compound & symmetry & case & functional & remark & result & expt. \\
\hline
marcasite FeS$_{2}$ & - & bromine-on-sulfur substitution ($\mathrm{Br_{S}}$), +2% biaxial strain in the (001) plane, 1/16 doping & TPSS & - & net spin magnetization integrated over the cell 1.002 μ_B; largest local magnetic moment (spin contribution) 0.243 μ_B & - \\
Sr-Pd-In compound Sr$_{2}$Pd$_{2}$In & C2/c, #15 & - & r²SCAN & - & unit-cell parameter a 10.47 Å; cell length b 6.055 Å; lattice constant c 8.366 Å; ρ 6.478 g/cm³; mean nearest-neighbour (NN) spacing 2.944 Å; conventional-cell β 103.7 degrees & a = 10.487, b = 6.035, c = 8.306 Å (Crystal structure determination, on the paper's own axes) \\
niobium molybdenum boride (NbMoB$_{4}$) & Pmmm, #47 & neutral boron-site vacancy ($\mathrm{V_{B}}$) (site 1 of 2), 24-atom host supercell & GGA-PBEsol & - & average nearest-neighbor outward relaxation at the defect site -0.002 Å; largest displacement of a host atom 0.077 Å & - \\
HfZrSi$_{2}$C$_{4}$ & Cm, #8 & - & GGA-PBEsol & - & formation energy per atom -0.06 eV/atom & - \\
MgCdTe2 & P3m1 & - & GGA-PBE & - & unit-cell parameter a 4.643 Å; lattice constant c 7.577 Å; ρ 4.600 g/cm³; mean nearest-neighbour (NN) spacing 2.833 Å; minimum nearest-neighbour distance 2.823 Å & - \\
1T-TiS2 & P-3m1 & neutral S-on-Ti antisite, 27-atom cell & PBE+D3(BJ) & doubtful & DOS near E$_{F}$ (about ±0.4 eV) 0.189 states/eV per atom & - \\
In2TeS & Pmn21 & (100) surface, 8.4 Å film & GGA-PBE & - & electron affinity (EA) 4.37 eV & - \\
yttrium scandium boride (Y$_{3}$ScB$_{8}$) & P6/mmm, #191 & - & GGA-PBEsol & - & DOS near E$_{F}$ (about ±0.4 eV) 0.337 states/eV per atom; mixing energy relative to YB$_{2}$ and ScB$_{2}$ in the P6/mmm structure 20.52 meV per atom & - \\
titanium vanadium oxide (TiVO$_{4}$) & Cm, #8 & - & LDA & - & calculated VBM–CBM gap 0.00 eV & - \\
zinc-blende InP & - & (110) surface, 8.4 Å thick film & PBE0@PBE & - & valence band maximum below the vacuum level 5.99 eV & ionisation energy 5.69 eV ((110) face, photothreshold) \\
Nb$_{2}$CN & R$\bar{3}$m, #166 & neutral nitrogen-site vacancy ($\mathrm{V_{N}}$), 28-atom host supercell & GGA-PBEsol & - & DOS near E$_{F}$ (about ±0.4 eV) 0.344 states/eV per atom & - \\
ZrTiGe2Si2 & C2 & Cu substituting for Si (14-fold site), 1 in 12 & GGA-PBEsol & - & substitutional energy 1.44 eV & - \\